Calculated properties

| compound | symmetry | system | experiment | theory | remark | result |
|---|---|---|---|---|---|---|
| Hg2GeTe4 | No. 82 | - | hole mass 0.21 m_e (polycrystal, 323 K, density-of-states mass from Seebeck and Hall data) | r²SCAN | - | hole effective mass (harmonic mean over directions) 0.137 m_0 |
| HfS3 | No. 11 | +3% uniaxial strain along [100], other dimensions held | unstrained HfS3 (monoclinic P2_1/m, P21/m): band gap 2.45 eV (single crystal, UV-VIS absorption) | HSE06+D3 | - | calculated energy gap 1.9 eV |
| NiPt2CoFe6 | No. 99 | at 7.5 GPa | - | r²SCAN | - | unit cell dimension a 2.734 angstrom; lattice parameter c 16.15 angstrom; calculated density 11.60 g/cm³; mean nearest-neighbor separation 2.495 angstrom; distance from nickel to the closest atom in its first coordination shell 2.423 angstrom; longest center-to-vertex distance in the Ni coordination polyhedron 2.923 angstrom |
| Ba3Pb5O8 | I4mm | - | - | LDA | doubtful: it relaxed to a cell whose proportions differ from the given one's by over 8% | formation energy -1.9 eV/atom |
| InCuAg2S4 | No. 121 | - | - | HSE06 | - | calculated energy gap 0.0 eV |
| Hg3BeS4 | No. 215 | at 0.5 GPa | - | HSE06 | - | calculated Eg (direct) 1.552 eV; hole effective mass (harmonic mean over directions) 0.855 m_0; median ħω of optical transitions 6.089 eV |
| Co2NiTi | No. 123 | at 2.5 GPa | - | rMS-RPBEl | - | V/N 11 Å^3/atom |
| SiGeC2 | P3m1 | - | - | GFN1-xTB (tight binding) | - | hole effective mass (harmonic mean over directions) 0.788 m_0 |
| InTi3 | No. 63 | - | - | r²SCAN+rVV10 | - | V/N 18 Å^3/atom |
| SrBaGe2Se4 | No. 10 | - | - | PET-MAD-S 1.6 (machine-learned potential) | - | bulk modulus B 50 GPa |
| Pb2Be2S3Se | R3m | - | - | PBEsol | - | electron band mass 0.52 m_0 |
| Zn2PbMg3S6 | No. 1 | - | - | PET-OMAD-S (machine-learned potential) | - | lowest zone-center optical phonon frequency (negative if imaginary) 32.31 cm⁻¹ |